Simulation summary

Compound & Symmetry & System & Theory & Remark & Top optical phonon [cm⁻¹] & experimental value \\
\hline
tetragonal ScTiP & P4/nmm & - & GGA-PBEsol & without LO-TO splitting & 369 & - \\
monoclinic GaAl3PSb3 & Cm & - & PET-OMat-S (machine-learned potential) & without LO-TO splitting & 393 & - \\
orthorhombic ZnPt2In & Pmm2 & using the MgPt2In cell parameters & r²SCAN & without LO-TO splitting & 170 & - \\
K4GaBr5 & I4 & +2% biaxial strain in the (001) plane & r²SCAN & without LO-TO splitting & 130 & - \\
trigonal GeSi3 & P-3m1 & - & GGA-PBEsol & without LO-TO splitting & 491 & Si0.75Ge0.25 (diamond-type random alloy, Fd-3m): highest zone-centre phonon 502 cm⁻¹ (film, 300 K, Raman scattering) \\
orthorhombic Li2GeSSe2 & Imm2 & - & HSE & without LO-TO splitting & 365 & - \\
trigonal Sc5AlN6 & P-3m1 & - & PET-OMAD-S (machine-learned potential) & without LO-TO splitting & 673 & - \\
CdGa4Bi4O & R3m & - & GGA-PBEsol & without LO-TO splitting & 571 & - \\
orthorhombic In3P2As & C222 & - & GFN1-xTB (tight binding) & without LO-TO splitting & 337 & - \\
cubic SrAg2Y & Fm-3m & - & DFT-LDA & without LO-TO splitting & 148 & - \\
monoclinic Ag4SiGeTe6 & Cm & - & r²SCAN & without LO-TO splitting & 353 & - \\
hexagonal TaGeSe2 & P-6m2 & - & HSE & without LO-TO splitting & 293 & - \\
tetragonal CuAlSnSe4 & I-4 & - & r²SCAN & without LO-TO splitting & 348 & - \\
cubic HgZn3Se4 & P-43m & - & GGA-PBEsol & without LO-TO splitting & 211 & - \\
NiAs-type scandium monotelluride & P63/mmc & - & PET-MAD-S 1.6 (machine-learned potential) & without LO-TO splitting & 220 & - \\
Cu2IrZn & P4/mmm & - & SevenNet-0 (machine-learned potential) & without LO-TO splitting & 227 & - \\